{"formula": "CdInAlO₄", "sg": "No. 160", "xc": "PBE+D3(BJ)", "computed band gap [eV]": 0.94}
{"formula": "ordered Zr₀.₈Ti₀.₂O₂", "sg": "No. 71", "xc": "PBEsol", "remark": "doubtful", "hole mass (harmonic mean over directions) [m_e]": 0.688}
{"formula": "ScNbMo₂Fe₂", "sg": "No. 44", "xc": "SevenNet-l3i5 (machine-learned potential)", "bulk modulus [GPa]": 180}
{"formula": "ZrCl4", "sg": "P2/c", "case": "at 4 GPa", "xc": "PBE+D3(BJ)", "computed band gap [eV]": 3.14}
{"formula": "ordered CaS₀.₅Se₀.₅", "sg": "No. 187", "xc": "PBE+SOC", "lowest optical phonon at the zone centre (negative if imaginary) [cm⁻¹]": 99.76}
{"formula": "La₂PbHfO₆", "sg": "No. 148", "case": "at 2 GPa", "xc": "MACE-MPA-0 (machine-learned potential)", "volume [Å³ per atom]": 16.3}
{"formula": "NaTiO₃", "sg": "No. 99", "xc": "r2SCAN", "remark": "doubtful: it includes the strain energy of another functional's geometry", "energy of formation [eV per atom]": -2.39}
{"formula": "Au2BiScO4", "sg": "P-3m1", "xc": "r2SCAN", "density [g/cm³]": 9.255, "mean distance to the nearest neighbour [Å]": 2.089, "lattice constant a [Å]": 3.440, "lattice constant c [Å]": 12.46, "mean distance from the Sc site to its 6 nearest neighbours [Å]": 2.186}
{"formula": "AlB₇N₈", "sg": "No. 8", "case": "at 4 GPa", "xc": "GLLB-SC", "mean electron mass [electron masses]": 1.51}
{"formula": "Ti3Mn", "sg": "Pm-3m", "xc": "r2SCAN", "remark": "doubtful", "net moment [μB per atom]": 0.13}
{"formula": "In₂GaAlSb₄", "sg": "No. 6", "xc": "PBE", "energy of formation [eV per atom]": -0.12}
{"formula": "CuTe₂I", "case": "two-dimensional crystal", "xc": "HSE06", "ionization potential [eV]": 5.82}
{"formula": "hexagonal diamond Si", "sg": "P63/mmc", "case": "-0.75% biaxial strain in the (0001) plane", "xc": "modified Tersoff (force field)", "energy relative to the unstrained cell [meV/atom]": 1.615, "mean in-plane stress, positive in tension [GPa]": -1.744}
{"formula": "SnGeTi₂O₈", "sg": "No. 143", "case": "at 1.5 GPa", "xc": "r2SCAN", "mean electron mass [electron masses]": 1.49}
{"formula": "Cd₂YNbO₆", "sg": "No. 9", "xc": "PBE", "mean electron mass [electron masses]": 0.63}
{"formula": "InFe3O6", "sg": "R3", "xc": "PBE+U", "largest spin moment on one atom [μB]": 4.221}
{"formula": "ordered Ga₀.₅Al₀.₅N", "sg": "No. 156", "case": "(112̄0) in-plane biaxial strain of +2%, no out-of-plane cell relaxation", "xc": "PBEsol", "energy relative to the unstrained cell [meV/atom]": 12.17, "mean in-plane stress, positive in tension [GPa]": 8.734}
{"formula": "CdPbSn", "sg": "No. 69", "xc": "r²SCAN+rVV10", "remark": "doubtful: it includes the strain energy of another functional's geometry", "energy of formation [eV per atom]": 0.10}
{"formula": "Heusler NbRu₂Al", "xc": "optB88-vdW", "Poisson's ratio (Hill average)": 0.288, "longitudinal speed of sound in a polycrystal [km/s]": 6.520, "transverse speed of sound in a polycrystal [km/s]": 3.558, "elastic Debye temperature [K]": 481.4}
{"formula": "Cd4Hg2SeSTe4", "sg": "C2", "xc": "PBEsol", "energy of formation [eV per atom]": -0.31}
{"formula": "GaAl2Sb3", "sg": "P3m1", "case": "+0.8% biaxial strain in the (10-10) plane", "xc": "PET-OMAD-S+D3(BJ) (machine-learned potential)", "remark": "without LO-TO splitting", "top optical phonon [cm⁻¹]": 329}
{"formula": "TiOCl (titanium(III) oxide chloride)", "sg": "No. 59", "case": "(001)-plane biaxial strain: -1.5%", "xc": "r²SCAN+D3(BJ)", "volume [Å³ per atom]": 15.9, "expt.": "unstrained TiOCl (Pmmn): volume 17.06 Å³/atom (diffraction)"}
{"formula": "Hf₂HgN₂", "sg": "No. 99", "xc": "PW91", "remark": "doubtful: it includes the strain energy of another functional's geometry", "energy of formation [eV per atom]": -0.77}
{"formula": "IrSb3", "sg": "Im-3", "case": "-0.8% uniaxial strain along [111]", "xc": "MACE-MPA-0+D3(BJ) (machine-learned potential)", "volume [Å³ per atom]": 25.0, "expt.": "unstrained IrSb3 (Im-3): volume 24.73 Å³/atom (diffraction)"}